GaAl4N2As3 (R3m, #160), (0001) biaxial strain, ε = +0.75% / DFT-HSE06 / volume: 17.7 Å³ per atom
PtCuS2 (Pmna) / r²SCAN+SOC / volume: 18.3 Å³ per atom
VCrIr3Fe3 (P-6m2, #187) / DFT-r2SCAN (remark: doubtful) / volume: 13.2 Å³ per atom
Li2RhO2F (P-3m1, #164) / DFT-PBEsol / volume: 9.1 Å³ per atom
TaPd2Al (P4/mmm, #123), (001) biaxial strain, ε = +2% / DFT-r2SCAN / volume: 15.3 Å³ per atom
LiIBr2 (P63/mmc) / rev-vdW-DF2 / volume: 30.9 Å³ per atom
h-magnesia, under 2 GPa / PET-OMat-S (machine-learned potential) / volume: 11.2 Å³ per atom; vs experiment: MgO (Fm-3m) at ambient pressure: volume 9.34 Å³/atom (300 K, diffraction)
Rb2CuAuC4 (Pmmm), at 1.5 GPa / DFT-PBEsol / volume: 23.1 Å³ per atom
MgY4Zn2Al (R-3m, #166) / DFT-HSE06 / volume: 24.3 Å³ per atom
inverse Heusler Mn2RuSn (F-43m) / DFT-HSE06 / volume: 16.0 Å³ per atom
CuPt4 (I4/m), -1.6% biaxial strain in the (001) plane / MEAM (force field) / volume: 14.4 Å³ per atom
GaAlP2 (C2/m), at 2 GPa / r²SCAN-L / volume: 20.1 Å³ per atom
hafnium dioxide (P42/nmc, #137) / MS-B86bl / volume: 11.2 Å³ per atom; vs experiment: HfO2 (P21/c): volume 11.53 Å³/atom (diffraction)
TaNiGa (P-6m2, #187) / DFT-PBEsol / volume: 13.9 Å³ per atom
ScGa2AlN4 (P-42m), -2.4% biaxial strain in the (100) plane / DFT-PBEsol / volume: 11.6 Å³ per atom
lead hafnium oxide (C2/m, #12) / DFT-HSE06 / volume: 15.3 Å³ per atom; vs experiment: PbHfO3 (Pbam): volume 14.10 Å³/atom (100 K, diffraction)
FrRb3Br4 (Cmmm, #65) / r²SCAN+D3(BJ)+SOC / volume: 43.1 Å³ per atom
gamma-indium(II) selenide (R3m, #160) / HSE06+D3(BJ) / volume: 28.1 Å³ per atom
ZrTiTa2Mo6 (Amm2, #38), (001) biaxial strain, ε = -1.5% / DFT-PBEsol / volume: 16.0 Å³ per atom
SiN2 (Pa-3) / MACE-MPA-0+D3(BJ) (machine-learned potential) / volume: 7.2 Å³ per atom
MgGeSe2 (R-3m, #166) / DFT-PBEsol / volume: 21.2 Å³ per atom
Se4O9 (R-3) / rVV10 / volume: 13.0 Å³ per atom
rock-salt CaSe (Fm-3m) / PET-OMAD-S (machine-learned potential) / volume: 25.3 Å³ per atom
Zr2Nb4C3 (P-3m1) / PET-OMAD-S (machine-learned potential) / volume: 14.7 Å³ per atom
LuHf2NbO8 (I-4, #82) / MACE-MPA-0 (machine-learned potential) / volume: 11.6 Å³ per atom
Na2TlInCl4 (P2/m, #10) / DFT-PBEsol / volume: 26.4 Å³ per atom
KSnFI2 (P21/m, #11), (001) biaxial strain, ε = +1.5% / HSE06+D3(BJ) / volume: 30.5 Å³ per atom
Cd4N2BrI (R-3m) / optB88-vdW / volume: 20.2 Å³ per atom
indigane (Immm, #71) / rev-vdW-DF2 / volume: 12.1 Å³ per atom
Cs3Li3Bi2 (R-3m, #166) / WC / volume: 39.7 Å³ per atom
rubidium azide (P4/mmm, #123) / SCAN / volume: 19.2 Å³ per atom
NiCu3 (C2/m, #12) / DFT-PBEsol / volume: 11.0 Å³ per atom